First-principles data

[HSE06@PBE] AlB3N2P2 (space group P3m1, No. 156): computed energy band gap = 1.75 eV
[HSE06@PBE] BaPbHf2O6 (space group P4/mmm, No. 123), +1.6% biaxial strain in the (001) plane, other dimensions held (remark: doubtful: the step to a band edge, which was taken from another method's bands, may not hold here): computed energy band gap = 4.75 eV
[HSE06@PBE] Zn3S2Se (space group I-4m2, No. 119), -1.5% biaxial strain in the (001) plane: computed energy band gap = 2.86 eV
[DFT-PBEsol] NiPd3Ge4 (space group Pm, No. 6): computed energy band gap = 0.00 eV
[HSEsol] HfZr2SiO8 (space group Pmm2, No. 25), on the lattice of HfZr2TiO8: computed energy band gap = 2.57 eV
[DFT-PBE] BaTaAu4Al4 (space group P4mm, No. 99): computed energy band gap = 0.00 eV
[DFT-PBEsol] Mg3ZnO4 (space group Pm-3m, No. 221), +2.25% shear strain between [001] and [110]: computed energy band gap = 2.19 eV
[hybrid DFT (HSE06)] InGaN2 (space group P3m1): computed energy band gap = 1.26 eV; vs measured: In0.5Ga0.5N (alloy, wurtzite, P63mc): band gap 1.75 eV (film, 295 K, optical absorption)
[AM05] Si2CO6 (space group C222, No. 21): computed energy band gap = 6.08 eV
[WC] Y2In3N5 (space group Immm, No. 71): computed energy band gap = 0.22 eV
[WC] ScGa2AlO6 (space group R3, No. 146): computed energy band gap = 3.89 eV
[hybrid DFT (HSE06)] Ga2PSb (space group P-4m2, No. 115), on the lattice of Ga2AsSb: computed energy band gap = 0.65 eV
[DFT-PBE] PdTiGe (space group P4/nmm, No. 129): computed energy band gap = 0.00 eV
[r2SCAN+D3(BJ)] In3Ga2AlAs6 (space group C2): computed energy band gap = 0.70 eV
[GLLB-SC] PbSrNF (space group R3m, No. 160): computed energy band gap = 3.15 eV
[GLLB-SC] HfSSe (space group P3m1, No. 156), +1.5% uniaxial strain along [1-100]: computed energy band gap = 1.31 eV
[PBE+D3(BJ)] InGa3Te4 (space group P3m1), +3% biaxial strain in the (0001) plane: computed energy band gap = 0.00 eV
[DFT-PBEsol] TiNbCo4Al2 (space group Pmm2), +2% uniaxial strain along [001]: computed energy band gap = 0.00 eV
[DFT (LDA)] anti-K2NiF4-type Ba4Bi2O: computed energy band gap = 0.65 eV
[DFT-PBEsol] Bi2O2S (space group I4/mmm, No. 139): computed energy band gap = 0.76 eV
[PBE0@PBE] MgZn2O3 (space group Cmc21, No. 36), Cmc21 order with 33% unlike pairs: computed energy band gap = 3.83 eV; vs measured: MgZn2O3 (alloy, P63mc): band gap 3.99 eV (film, optical transmission)
[DFT-PBE] In5AlP6 (space group Pm): computed energy band gap = 0.76 eV
[DFT-PBE] CdZnTe2 (space group R3m, No. 160), -3.6% biaxial strain in the (0001) plane, other dimensions held: computed energy band gap = 0.74 eV
[DFT-PBEsol] Cd2Pb2S3Se (space group P3m1, No. 156), on the lattice of Cd2Hg2S3Se: computed energy band gap = 0.67 eV